Simulation summary

| formula | symmetry | case | method | remark | result | observed |
|---|---|---|---|---|---|---|
| monoclinic As4GeSiZn2 | Pc, no. 7 | - | r²SCAN | - | calculated band gap 0.93 eV | - |
| NbSSe | - | sheet, biaxially strained in plane by +0.75% | LDA | doubtful | electron work function 5.92 eV | - |
| orthorhombic AlB5P6 | Amm2, no. 38 | - | rev-vdW-DF2 | - | density of states within about 0.4 eV of the Fermi energy 0.061 states/eV per atom | - |
| trigonal Al3Ga5N8 | P3m1, no. 156 | fixed In5Al3N8 cell | GGA-PBE | - | mean nearest-neighbour (NN) spacing 2.066 angstrom; Ga-site bond length averaged over the 4 nearest neighbours 2.105 angstrom | - |
| InGa2SbN4 | P-42m | - | LDA | - | density of states within about 0.2 eV of the Fermi energy 0.225 states/eV per atom; stiffness matrix element C11 187.3 GPa; stiffness matrix element C12 116.5 GPa; stiffness matrix element C13 121.3 GPa; stiffness matrix element C33 216.1 GPa; stiffness matrix element C44 -174.0 GPa | - |
| trigonal AgAuO2 | P-3m1, no. 164 | - | MACE-MPA-0 (machine-learned potential) | - | V/N 13.8 A^3/atom | - |
| rhombohedral MgSSeZn | R3m, no. 160 | - | LDA | - | calculated E_g (direct) 1.783 eV | - |
| cubic CuNiPdSn | F-43m, no. 216 | - | PET-OMat-S (machine-learned potential) | without LO-TO splitting | highest Γ-point phonon frequency 192 cm^-1 | - |
| monoclinic GeNiPdSi | Pm, no. 6 | biaxially strained by +4.5% in the (001) plane, cell otherwise fixed | GGA-PBE | - | density of states within about 0.2 eV of the Fermi energy 0.314 states/eV per atom; E_strained − E_unstrained 48.77 meV atom⁻¹; mean biaxial stress (tension positive) 10.78 GPa | - |
| CuSe | P4/nmm | +1.6% biaxial strain in the (001) plane | PBE+D3(BJ) | without LO-TO splitting | highest Γ-point phonon frequency 237 cm^-1 | unstrained CuSe (hexagonal CuSe, P63/mmc): highest zone-centre phonon = 262 cm⁻¹ (powder, micro-Raman spectroscopy) |
| tetragonal Al5CuNi3Ru | P4mm, no. 99 | +2.4% shear deformation between [100] and [001] | LDA | - | density of states within about 0.2 eV of the Fermi energy 0.326 states/eV per atom | - |
| tetragonal Al5Co2Cu2Ni | P4mm, no. 99 | biaxially strained by -0.75% in the (001) plane | SevenNet-l3i5 (machine-learned potential) | - | E_strained − E_unstrained 0.433 meV atom⁻¹; mean biaxial stress (tension positive) -0.748 GPa | - |
| CaF2-type cobalt disilicide | - | biaxially strained by +1.2% in the (001) plane | GFN1-xTB (tight binding) | - | E_strained − E_unstrained 1.993 meV atom⁻¹; mean biaxial stress (tension positive) 1.924 GPa | - |
| L10 NiFe | P4/mmm | +2% uniaxial strain along [001] | LDA | - | V/N 10.4 A^3/atom | unstrained NiFe (P4/mmm): volume = 11.49 Å³/atom (diffraction) |
| cubic AuGaZn | F-43m, no. 216 | - | GGA-PBEsol | - | V/N 18.2 A^3/atom | - |
| cubic zinc telluride | - | - | GGA-PBE | - | V/N 29.3 A^3/atom | volume = 28.22 Å³/atom (diffraction) |
| tetragonal HgTe2Zn | P-4m2, no. 115 | -1.5% uniaxial strain parallel to [110] | PBE+D4 | without LO-TO splitting | highest Γ-point phonon frequency 146 cm^-1 | - |
| rhombohedral CdCuS2 | R3m, no. 160 | - | MACE-MPA-0 (machine-learned potential) | - | softest optical mode frequency at q = 0 (negative if unstable) 31.65 cm^-1 | - |
| orthorhombic Mg2O3Zn | Immm, no. 71 | biaxially strained by -2% in the (010) plane | WC | - | calculated band gap 2.81 eV | - |
| chalcopyrite silver gallium telluride | - | - | r²SCAN | - | calculated E_g (direct) 0.715 eV | band gap = 1.32 eV |
| TaZrCN | R3m | - | GGA-PBEsol | - | mass density 10.81 g/cc; mean nearest-neighbour (NN) spacing 2.223 angstrom; lattice parameter along the a axis 3.182 angstrom; unit cell dimension c 15.68 angstrom; Zr-site bond length averaged over the 6 nearest neighbours 2.294 angstrom | - |
| rhombohedral SeTeZn2 | R3m, no. 160 | - | GGA-PBEsol | - | calculated band gap 0.50 eV | ZnSe0.5Te0.5 (alloy, F-43m): band gap = 2.3 eV |
| G-phase Co16Hf6Si7 | - | - | GGA-PBE | - | largest single-site spin moment (m_max) 0.000 μB | - |
| orthorhombic lead scandium tantalate | Amm2, no. 38 | - | HSEsol | - | calculated E_g (direct) 3.812 eV | - |
| monoclinic MoS2Se2W | Pm, no. 6 | biaxially strained by -1.5% in the (001) plane | LDA | - | harmonic average of the effective mass of holes over crystal directions 0.858 mₑ | - |
| trigonal Ni3PtSeTe3 | P3m1, no. 156 | - | SevenNet-0 (machine-learned potential) | - | V/N 18.7 A^3/atom | - |
| ScY2AlO6 | P-6m2 | - | GGA-PBE | - | harmonic average of the effective mass of holes over crystal directions 1.509 mₑ | - |
| orthorhombic GeO8SiSn2 | Immm, no. 71 | biaxially strained by -0.75% in the (001) plane | rigid-ion Morse (force field) | - | V/N 10.2 A^3/atom | - |
| NiAs-type manganese antimonide | - | spins antiparallel between neighbouring (0001) planes | GGA-PBE | - | V/N 20.0 A^3/atom | MnSb (P63/mmc): volume = 21.26 Å³/atom (diffraction) |
| CsCl-type AlSc | - | biaxially strained by -2.4% in the (001) plane | r²SCAN | doubtful: differences from other cells or methods may come from unequal k-meshes, smearings or other settings | softest optical mode frequency at q = 0 (negative if unstable) 294.8 cm^-1 | - |
| orthorhombic MgO2Zn | Pmma, no. 51 | - | LDA | - | calculated band gap 1.48 eV | Mg0.5Zn0.5O (alloy): band gap = 4.5 eV (film) |
| AgFeMn2O6 | R3 | - | SevenNet-l3i5 (machine-learned potential) | - | stiffness matrix element C44 30.57 GPa; polycrystalline Poisson's ratio ν (Hill average) 0.365; polycrystalline P-wave velocity 5.952 km s⁻¹; transverse wave speed c_T in a polycrystalline solid 2.746 km s⁻¹; Debye temperature (elastic) 415.0 K | - |